orthorhombic CsSrCl3 in No. 63 by MACE-MPA-0 (machine-learned potential) → volume 36.1 Å³/atom
TaTiRu2 in P4/mmm by PET-OMat-S (machine-learned potential) → volume 15.3 Å³/atom
monoclinic Ga5AlN3As3 in No. 6 by PET-MAD-S 1.6 (machine-learned potential) → volume 16.3 Å³/atom
HfGeSnSiO8 in I-4m2 by MACE-MPA-0+D3(BJ) (machine-learned potential) → volume 11.4 Å³/atom
NbMoCN in P3m1 by SevenNet-0 (machine-learned potential) → volume 10.9 Å³/atom
beta-AlPt by MACE-MPA-0 (machine-learned potential) → volume 14.6 Å³/atom
tetragonal ordered Zr0.5Ti0.5N in No. 123 by PBE → volume 11.0 Å³/atom
In3Ga2P3As2 in Cm by PBE → volume 25.3 Å³/atom
orthorhombic PtPb4 in No. 68 by PET-OMAD-S (machine-learned potential) → volume 27.2 Å³/atom; vs measured: PtPb4 (P4/nbm): volume 26.55 Å³/atom (diffraction)
PdIn2 in I4/mmm by r²SCAN → volume 19.8 Å³/atom
WC-type MoN by PBEsol → volume 9.9 Å³/atom; vs measured: MoN (P63mc): volume 10.01 Å³/atom (diffraction)
orthorhombic La2PtAlSi2 in No. 44 by PBE → volume 22.8 Å³/atom